Calculated properties

With DFT (PBEsol), we obtain for Be₂Sn₂PAs₃ (C2, no. 5) a calculated band gap of 0.59 eV.
Calculations on TiZnB (P-3m1, no. 164) with DFT (PBEsol) yield a density of states within about 0.2 eV of the Fermi level of 0.335 states/eV per atom, a shear modulus (Hill average) of 66.06 GPa, a Young's modulus (Hill average) of 170.4 GPa, an elastic constant C11 of 319.5 GPa, an elastic constant C12 of 53.83 GPa and an elastic constant C13 of 69.51 GPa.
With PBEsol+D3, we obtain for BaAl₂Ge₂O₈ (P-3, no. 147) a volume of 15.5 Å³ per atom. Experiment gives BaAl2Ge2O8 (C2/c) a volume of 15.11 Å³/atom (diffraction).
Calculations on Mg₃CuGa₂Al₃ (P-62m, no. 189) with r2SCAN+SOC yield a calculated band gap of 0.00 eV.
Calculations on IrCuAl2 (P-6m2) with SOGGA11 yield a calculated band gap of 0.00 eV.
With GAM, we obtain for CrAuSe₄ (P2/m, no. 10) a density of states within about 0.4 eV of the Fermi level of 0.216 states/eV per atom and a largest spin moment on one atom of 3.425 μB.
Calculations on Sn₂GePb₅ (Cmm2, no. 35) (+3% biaxial strain in the (001) plane, other dimensions held) with MS-PBEl yield a density of states within about 0.2 eV of the Fermi level of 0.254 states/eV per atom.
With DFT (r2SCAN), we obtain for Al₄PN₃ (P-43m, no. 215) a volume of 12.6 Å³ per atom.
Calculations on TaNb₂Mn (Immm, no. 71) with DFT (LDA) yield a volume of 15.5 Å³ per atom.
With PBEsol+U, we obtain for Sr2ZrO3F2 (P4/nmm) a calculated smallest direct gap of 4.050 eV.
With hybrid DFT (HSE06), we obtain for Hg₄SSe₂Te (C2/m, no. 12) a lowest optical phonon at the zone centre (negative if imaginary) of -108.5 cm⁻¹.
With PET-MAD-S 1.6 (machine-learned potential), we obtain for PbSn₅Se₆ (C2/m, no. 12) an energy of formation of -0.46 eV per atom.
Calculations on Mg₄ZnSe₅ (R3m, no. 160) (at 3 GPa) with DFT (r2SCAN) yield a change in volume of -5.052 %.
Calculations on CuScBiCrO₆ (Cm, no. 8) with DFT (r2SCAN) yield a density of states within about 0.4 eV of the Fermi level of 0.193 states/eV per atom, a spin polarisation near the Fermi level of 96.41 %, a highest zone-centre vibration of the computed cell of 645.7 cm⁻¹ and a largest spin moment on one atom of 1.952 μB.
Calculations on yttrium orthoaluminate (YAlO₃) (Pnma, no. 62) (-2.4% biaxial strain in the (001) plane, other dimensions held) with DFT (PBEsol) yield a static permittivity of 15.6. As measured, unstrained YAlO3 (Pnma) has a static permittivity of 16 (300 K, at 10 GHz).
With HISS, we obtain for anti-NiAs-type niobium mononitride (+0.75% uniaxial strain along [1-100]) a lowest optical phonon at the zone centre (negative if imaginary) of 182.4 cm⁻¹.
With PET-OMAD-S (machine-learned potential), we obtain for In₄AlP₄As (Imm2, no. 44) an energy of formation of -0.26 eV per atom.
With DFT (r2SCAN), we obtain for BaMgAg₂Al₂ (P-3m1, no. 164) an energy of formation of -0.24 eV per atom.
With r2SCAN+rVV10, we obtain for MnZnTe₂ (P-4m2, no. 115) an energy of formation of -0.49 eV per atom.
With hybrid DFT (HSE06), we obtain for InGaBP₃ (P3m1, no. 156) (-3% uniaxial strain along [0001]) a calculated band gap of 0.82 eV.
With DFT (PBEsol), we obtain for ScZr₂ZnCu₂Al₃ (Amm2, no. 38) an energy of formation of -0.40 eV per atom.
Calculations on ZrRuRhGa (F-43m, no. 216) (+3.38% shear strain between [110] and [001]) with HSEsol yield a density of states within about 0.2 eV of the Fermi level of 0.037 states/eV per atom, an energy relative to the unstrained cell of 6.488 meV/atom and a shear stress of 4.110 GPa.
With DFT (PBEsol), we obtain for CsRbLi₂Te₂ (P4mm, no. 99) a lowest optical phonon at the zone centre (negative if imaginary) of 53.15 cm⁻¹, a mean electronic relative permittivity of 4.724, a mean lattice thermal conductivity at 300 K of 1.114 W/(m K), a lattice thermal conductivity across the c axis at 300 K of 1.401 W/(m K), a lattice thermal conductivity along the c axis at 300 K of 0.541 W/(m K) and a mean lattice thermal conductivity at 300 K with a single isotope of each element of 1.129 W/(m K).
Calculations on Ta2V2WFe (P4mm) with PET-OMat-S (machine-learned potential) yield a volume of 15.0 Å³ per atom.
With DFT (r2SCAN), we obtain for Hf3ZrO (Pm-3m) a density of 11.66 g/cm³, a mean distance to the nearest neighbour of 2.440 Å, a lattice constant a of 4.507 Å and a mean distance from the O site to its 6 nearest neighbours of 2.253 Å.
With hybrid DFT (HSE06), we obtain for Pb₄SeTe₃ (P4/mmm, no. 123) a calculated band gap of 0.75 eV.
Calculations on TiSb₂O₆F₂ (P-3, no. 147) with rVV10 yield an elastic constant C33 of 36.37 GPa, an elastic constant C44 of 8.59 GPa and a Poisson's ratio (Hill average) of 0.295.
With DFT (PBEsol), we obtain for RbCuC2 (P4/mmm) an energy of formation of 0.37 eV per atom.
With hybrid DFT (HSE06), we obtain for Hf₂TaIn (P4/mmm, no. 123) a lowest optical phonon at the zone centre (negative if imaginary) of 110.2 cm⁻¹.
Calculations on NaLiAg₂HfS₄ (P-42m, no. 111) (-2% biaxial strain in the (001) plane) with SCAN yield a calculated smallest direct gap of 2.875 eV.
Calculations on CoTe₅ (P2/m, no. 10) (at 3 GPa) with PET-OMat-S (machine-learned potential) yield a lowest optical phonon at the zone centre (negative if imaginary) of -55.95 cm⁻¹.
Calculations on ScHfB4 (Immm) with MS0 yield a density of states within about 0.2 eV of the Fermi level of 0.189 states/eV per atom.